Calculated properties

rigid-ion Morse (force field) predicts that Mg2SnSiO6 (R3) has a volume of 10.0 Å³ per atom.
MACE-MPA-0 (machine-learned potential) gives Ta2Nb2Si3Ge (Pm) (remark: doubtful: it relaxed to a cell whose proportions differ from the given one's by over 8%) a volume of 16.2 Å³ per atom.
DFT (PBEsol) predicts that YHfC4 (Pmmm) has a volume of 10.1 Å³ per atom.
MACE-MPA-0+D3(BJ) (machine-learned potential) gives Mg3AsP (P-42m) (2 + 2 superlattice) a volume of 22.0 Å³ per atom.
SevenNet-l3i5 (machine-learned potential) predicts that Co4NiPtCu2 (P2/m) (1 + 1 superlattice) has a volume of 11.9 Å³ per atom.
PET-OMat-S (machine-learned potential) predicts that CoNiSi2Ge2 (P4/mmm) (2 + 2 superlattice) has a volume of 14.1 Å³ per atom.
DFT (PBEsol) predicts that hexagonal diamond Si (P63/mmc) has a volume of 20.1 Å³ per atom. In experiments on Si (Fd-3m), the volume is 20.02 Å³/atom (diffraction).
DFT (PBEsol) gives CaH2 (Fm-3m) a volume of 12.9 Å³ per atom. Experiment gives CaH2 (Pnma) a volume of 11.98 Å³/atom (diffraction).
DFT (PBEsol) predicts that YScAlN3 (P2/m) (1 + 1 superlattice) has a volume of 11.4 Å³ per atom.
r2SCAN meta-GGA gives CdZn3SeSTe2 (P3m1) (1 + 1 superlattice) a volume of 26.1 Å³ per atom.
SevenNet-l3i5+D3(BJ) (machine-learned potential) gives ZrSnSSe3 (P3m1) (1 + 1 superlattice) a volume of 24.7 Å³ per atom.
DFT (PBE) predicts that Mg2Pt2TlHgSi2 (P3m1) (1 + 1 superlattice) has a volume of 20.8 Å³ per atom.
SevenNet-l3i5 (machine-learned potential) gives Sr2TiSnO6 (P4/mmm) a volume of 13.1 Å³ per atom.
PET-OMAD-S+D3(BJ) (machine-learned potential) predicts that InAlN2 (P3m1) has a volume of 12.7 Å³ per atom.
DFT (PBE) predicts that Mg4S2SeTe (Pm) has a volume of 26.5 Å³ per atom.
PET-MAD-S 1.6 (machine-learned potential) gives Sc2O3 (P-3m1) a volume of 11.0 Å³ per atom. When Sc2O3 (Ia-3) is measured, the volume is 11.89 Å³/atom (296 K, diffraction).
DFT (PBEsol) predicts that Mo2AsPO (P2/m) (1 + 1 superlattice) has a volume of 16.9 Å³ per atom.
CHGNet 0.3.0 (machine-learned potential) gives BaSrZr2O6 (Fm-3m) a volume of 15.1 Å³ per atom.
PET-OMAD-S (machine-learned potential) gives Pb2Cd2Se2TeS (Pc) (2 + 2 superlattice) a volume of 25.9 Å³ per atom.
PET-OMat-S (machine-learned potential) predicts that In2GaAlSb2As2 (P1) (2 + 2 superlattice) has a volume of 29.8 Å³ per atom.
LAK predicts that CsSnP (P63mc) has a volume of 35.5 Å³ per atom.
MACE-MPA-0 (machine-learned potential) predicts that Fe2Co4MnNi (P4/mmm) (1 + 1 superlattice) has a volume of 11.2 Å³ per atom.
PET-MAD-S 1.6 (machine-learned potential) predicts that PtPdSe4 (P2/m) (remark: doubtful: it relaxed to a cell whose proportions differ from the given one's by over 8%) has a volume of 21.7 Å³ per atom.
rSCAN predicts that CoIr (R-3m) (1 + 1 superlattice) (remark: not the ground state; doubtful) has a volume of 13.0 Å³ per atom.